C10H12Br10S8 (P-1): calculated and measured properties

Volume: lab: 18.07 Å³/atom (150 K, diffraction) | calculated: r2SCAN+rVV10 17.93 Å³/atom; r2SCAN+D4 18.38 Å³/atom